How well do first-principles methods describe Li7Sn3 (P21/m)?

Density: calculated: GGA-PBE 3.66 g/cm³; r²SCAN 3.69 g/cm³ | expt.: 3.72 g/cm³ (monoclinic, directly measured density)
Volume: calculated: r²SCAN 18.21 Å³/atom; GGA-PBE 18.34 Å³/atom | expt.: 18.36 Å³/atom (diffraction)